Simulation summary

Within HSE06@PBE, the point defect N_P (next to 2 Al and 2 Ga) in AlAsGa2P2 [Imm2, orthorhombic] (substituted fraction x = 1/10) is found to have a computed largest eigenvalue gap in the neighborhood of the Fermi level of 1.746 eV and a computed occupied-unoccupied gap of 1.746 eV. MgP2Mo2O10 [P1] was studied in PBE, where its computed largest eigenvalue gap in the neighborhood of the Fermi level equals 1.688 eV and its computed occupied-unoccupied gap equals 0.300 eV. A neutral Si vacancy in Si2CN4 [Aea2] (28-atom cell) was studied in PBEsol, where its computed largest eigenvalue gap in the neighborhood of the Fermi level equals 3.726 eV and its computed occupied-unoccupied gap equals 0.071 eV. The point defect S_N (next to 3 Ge) in ordered Ge1.5Si1.5N4 [P-6, hexagonal] (substituted fraction x = 1/16) was studied in PBE, where its computed largest eigenvalue gap in the neighborhood of the Fermi level equals 1.745 eV and its computed occupied-unoccupied gap equals 0.000 eV. Experimentally, YTaO4 (P2/c) has an optical gap of 5.1 eV (at an unstated temperature, from absorption and luminescence, on a powder). The point defect V_Y^0 in yttrium tantalate (YTaO4) [P2_1, monoclinic] (supercell of 24 atoms) was studied in PBE0@PBE, where its computed largest eigenvalue gap in the neighborhood of the Fermi level equals 3.227 eV, its computed occupied-unoccupied gap equals 2.162 eV, its total spin moment m_s of the cell equals 1 μB and its highest spin magnetic moment among all atomic sites equals 0.239 μB. Experiment gives undoped GaP (cubic, F-43m) a band gap of 2.26 eV (300 K). Within PBE, the point defect V_P^0 in zinc-blende gallium phosphide [F-43m, cubic] (supercell of 32 atoms) is found to have a computed largest eigenvalue gap in the neighborhood of the Fermi level of 0.921 eV and a computed occupied-unoccupied gap of 0.000 eV. Experimentally, unstrained WO3 (P21/c) has a band gap of 2.75 eV. tungsten trioxide (WO3) [Cmmm, orthorhombic] (at a (110) biaxial strain of +0.75%) was studied in PBE, where its computed largest eigenvalue gap in the neighborhood of the Fermi level equals 0.529 eV and its computed occupied-unoccupied gap equals 0.529 eV. The point defect V_Ga^0 in Ga2InP3 [I-4m2, tetragonal] (supercell of 30 atoms) was studied in PBEsol, where its computed largest eigenvalue gap in the neighborhood of the Fermi level equals 1.038 eV and its computed occupied-unoccupied gap equals 0.000 eV.